{"compound": "SiBiTe3", "space_group": "R-3", "method": "LDA", "heat of formation [eV atom⁻¹]": -0.15}
{"compound": "barium aluminum tantalate (Ba2AlTaO6)", "space_group": "P4/mmm", "method": "SevenNet-0 (machine-learned potential)", "arithmetic mean of the Voigt and Reuss shear moduli [GPa]": 96.47, "modulus of elasticity (Hill average) [GPa]": 238.0, "νH": 0.234, "polycrystalline longitudinal sound velocity [km s⁻¹]": 6.182, "transverse acoustic velocity vT in polycrystalline form [km s⁻¹]": 3.644, "θD from the mean sound velocity [K]": 508.4}
{"compound": "NaSnAlF6", "space_group": "P1", "method": "HSE06", "remark": "doubtful", "average electron effective mass [m_e]": 1.08}
{"compound": "ScZnInO4", "space_group": "Imma", "method": "r²SCAN", "remark": "doubtful", "directional harmonic mean hole mass ⟨1/mh*⟩⁻¹ [m_e]": 3.399}
{"compound": "scandium aluminate (ScAlO3)", "space_group": "P21/m", "method": "HSE06+BSE", "lowest direct exciton binding energy [eV]": 1.527, "lowest bright exciton energy [eV]": 5.538, "refractive index at 589 nm including excitonic effects": 1.873}
{"compound": "Na2SbO3F", "space_group": "I4mm", "method": "PBEsol+D3", "bulk modulus K [GPa]": 84}
{"compound": "Ba2CuO2F", "space_group": "R-3m", "method": "GGA-PBEsol", "remark": "doubtful", "average electron effective mass [m_e]": 1.28}
{"compound": "AgCuZn2", "space_group": "I4/mmm", "method": "r²SCAN", "unit cell dimension a [Å]": 3.938, "c [Å]": 7.247, "ρ_calc [g/cm3]": 8.928, "mean NN distance [Å]": 2.676}
{"compound": "wurtzite zinc telluride", "system": "+2% biaxial strain parallel to (11-20)", "method": "r²SCAN", "volume [Å3/atom]": 29.4, "observed": "unstrained ZnTe (P63mc): volume 27.59 Å³/atom (diffraction)"}
{"compound": "Ti4Ni4In2BiSb", "space_group": "I-4", "method": "r²SCAN", "heat of formation [eV atom⁻¹]": -0.46}
{"compound": "MoPt2", "space_group": "Immm", "method": "HSE06", "density of states within about 0.2 eV of the Fermi energy [states/eV per atom]": 0.485, "mean Fermi velocity ⟨vF⟩ [10⁵ m/s]": 6.500}
{"compound": "Cu2AuSn2", "space_group": "P3m1", "system": "pressurized to 3 GPa", "method": "GGA-PBEsol", "lowest zone-center optical phonon frequency (negative if imaginary) [1/cm]": 49.91}